Pb4SnSe5 [C2/m, monoclinic] by PBEsol => formation energy -0.52 eV atom⁻¹
MgHfRhGa [F-43m, cubic] by HSE06 => stiffness matrix element C44 67.80 GPa, ν (Hill average) 0.350, longitudinal sound velocity v_l (polycrystalline) 4.450 km s⁻¹, polycrystalline transverse sound velocity 2.135 km s⁻¹, Debye temperature from elastic constants 279.3 K
Cu3Sn2Pb [R32] by LDA => computed E_g 0.00 eV
ordered Ta0.5Nb0.5Pd2 [Pmmm, orthorhombic] by r²SCAN => lattice parameter a 2.858 Å, unit-cell edge length b 3.877 Å, lattice parameter c 8.426 Å, mass density 12.44 g cm⁻³, average nearest-neighbor distance 2.784 Å
GaAl5PAs5 [P3m1, trigonal] by SevenNet-l3i5 (machine-learned potential) => minimum optical phonon frequency ω_min at the Γ point (imaginary modes negative) 39.82 cm^-1
LiAuTe [F-43m, cubic] by HSEsol => computed E_g 0.00 eV
RbGaH4 [F-43m, cubic], -0.5% biaxial strain in the (111) plane by r²SCAN => lattice parameter a 7.534 Å, mass density 2.474 g cm⁻³, average nearest-neighbor distance 1.839 Å, min. Rb–1NN distance 3.126 Å, longest center-to-vertex distance in the Rb coordination polyhedron 3.139 Å, ε_zz (z normal to the (111) plane) 0.374 %
Cs2PbF6 [P-3m1] by PBEsol (remark: doubtful) => harmonic mean of the directional hole effective masses 8.214 m_0
TaMoRu2Au2 [Amm2, orthorhombic] by HSE06 => cell volume per atom 15.9 Å³ per atom
SrZrSi2O7 [C2, monoclinic], +2% biaxial strain in the (001) plane by r2SCAN+D3(BJ) (remark: without LO-TO splitting) => highest optical phonon frequency at Γ 975 cm^-1
TiNbWAl [I4/mmm, tetragonal] by PBEsol => computed E_g 0.00 eV
Y2ZrAl6 [P6/mmm, hexagonal] by HISS => computed E_g 0.00 eV
BaMg3Se4 [P63/mmc] by MACE-MPA-0 (machine-learned potential) => formation energy -1.35 eV atom⁻¹
BaLaNb2O6 [P4/mmm, tetragonal] by PBEsol => cell volume per atom 13.3 Å³ per atom
ordered Cd0.6Zn0.4S [R3m, rhombohedral] by r2SCAN+D3(BJ)-ATM (remark: doubtful: it includes the strain energy of another functional's geometry) => formation energy -0.89 eV atom⁻¹
Fe2Co3 [I4/mmm, tetragonal] by r²SCAN => electronic density of states near the Fermi level (within about 0.2 eV) 0.425 states/eV per atom, spin polarization near the Fermi level -35.81 %, largest on-site spin moment 3.030 Bohr magnetons
TaMo [Cmme, orthorhombic] by PBEsol => electronic density of states near the Fermi level (within about 0.2 eV) 0.665 states/eV per atom, Fermi-surface average of v_F 6.076 10⁵ m/s, unscreened plasma energy averaged over polarisation directions 7.450 eV, product of resistivity and electron mean free path, averaged over directions 6.790 10⁻¹⁶ Ω m²
BaMgAsBr [P4/nmm, tetragonal], +2% biaxial strain in the (110) plane by LDA (remark: without LO-TO splitting) => highest optical phonon frequency at Γ 268 cm^-1
In5GaP4Sb2 [C222, orthorhombic] by HSE06 => longest center-to-vertex distance in the In coordination polyhedron 2.770 Å
CaICl [C2/m] by r2SCAN+D3(BJ) => cell volume per atom 34.3 Å³ per atom
Ga2O3 [R-3, rhombohedral], at 9 GPa by r²SCAN => computed minimum direct energy gap 4.129 eV [experimental value: Ga2O3 (β, C2/m) at ambient pressure: smallest direct gap 4.9 eV (ARPES)]
C40 CrSi2 [P6222], -2% biaxial strain in the (0001) plane by BLYP => minimum optical phonon frequency ω_min at the Γ point (imaginary modes negative) 205.3 cm^-1
WAlO4 [Cmmm, orthorhombic] by HISS => cell volume per atom 9.7 Å³ per atom [experimental value: WAlO4 (C2/m): volume 9.78 Å³/atom (diffraction)]
ThSeF2 [Pmmn, orthorhombic], on the lattice of ThSF2 by r²SCAN => computed minimum direct energy gap 2.644 eV
Ag2CuTaTe4 [P-42m, tetragonal] by r²SCAN => harmonic mean of the directional hole effective masses 0.610 m_0
TiRh4Zn2Ge [P4/mmm] by PET-OMat-S (machine-learned potential) => cell volume per atom 14.0 Å³ per atom
Pb3SnSeTe3 [P4/mmm, tetragonal], +2% biaxial strain in the (001) plane by GFN1-xTB (tight binding) (remark: without LO-TO splitting) => highest optical phonon frequency at Γ 178 cm^-1
CaScAu2Ga2 [P-3m1, trigonal], at 4 GPa by r²SCAN => minimum optical phonon frequency ω_min at the Γ point (imaginary modes negative) 72.08 cm^-1
Y5ScN4 [C2/m] by PBEsol => longitudinal sound velocity v_l (polycrystalline) 5.830 km s⁻¹, polycrystalline transverse sound velocity 3.236 km s⁻¹, Debye temperature from elastic constants 415.6 K
VS2 [Pa-3, cubic], on the lattice of MnS2 by PBEsol => electronic density of states near the Fermi level (within about 0.4 eV) 0.922 states/eV per atom, spin polarization near the Fermi level 40.82 %, largest on-site spin moment 1.165 Bohr magnetons
ordered GeS0.5Se1.5 [Pm, monoclinic], on the lattice of Hf2SSe3 by r2SCAN+D3(BJ) (remark: without LO-TO splitting) => highest optical phonon frequency at Γ 308 cm^-1
ZnBeSe2 [I-42d, tetragonal] by r2SCAN+D3(BJ)-ATM => static dielectric constant 8.5